crystal  symmetry  theory  quasiparticle band gap from QSGW including vertex corrections [eV]  minimum direct band gap from QSGW with vertex corrections [eV]  experiment
SiO2  P6222  QSGW with the vertex  10.58  10.77  SiO2 (P42/mnm): optical gap = 8.75 eV (single crystal, 290 K, optical absorption threshold); SiO2 (amorphous, fused silica): band gap = 9.0 eV (298 K)
orthorhombic zirconium tantalum nitride (ZrTaN3)  Pnma  QSGW with the vertex  0.71  0.71  -
tetragonal AgAlGeSe4  I-4  QSGW with the vertex  2.87  2.94  AgAlGeSe4 (phase not stated): band gap = 2.02 eV
tetragonal HgSe4SiTl2  I-42m  QSGW with the vertex  1.90  1.90  -
kesterite Ag2ZnGeS4  I-4  QSGW with the vertex  2.57  2.57  Ag2ZnGeS4 (phase not stated): band gap = 2.5 eV (powder); Ag2ZnGeS4 (tetragonal, I-42m): band gap = 2.5 eV
monoclinic ordered AgBSe0.5S1.5  C2  QSGW with the vertex  3.21  3.34  -
trigonal KO8P3  P-3  QSGW with the vertex  9.82  9.97  -
tetragonal Ga2GeSe  I-42d  QSGW with the vertex  1.37  1.37  -
monoclinic copper cadmium aluminum telluride (CuCdAlTe3)  Cm  QSGW with the vertex  1.72  1.72  -
orthorhombic magnesium zinc sulfide (MgZn2S3)  Cmc21  QSGW with the vertex  4.69  4.69  -
In2GeTe  I-42d  QSGW with the vertex  0.57  0.57  -
rhombohedral GaSiTe  R-3m  QSGW with the vertex  1.83  2.15  -
cubic ordered Cd0.25Zn0.75Se  P-43m  QSGW with the vertex  2.67  2.67  Cd0.25Zn0.75Se (alloy, F-43m): band gap = 2.46 eV (film, 15 K, photoluminescence)
Cu2HgSiTe3S  Cm  QSGW with the vertex  0.94  1.03  -
CdP2Sn chalcopyrite  -  QSGW with the vertex  1.20  1.20  band gap = 1.2 eV, band gap = 1.17 eV
trigonal O6SiSrTe  P312  QSGW with the vertex  7.33  7.50  -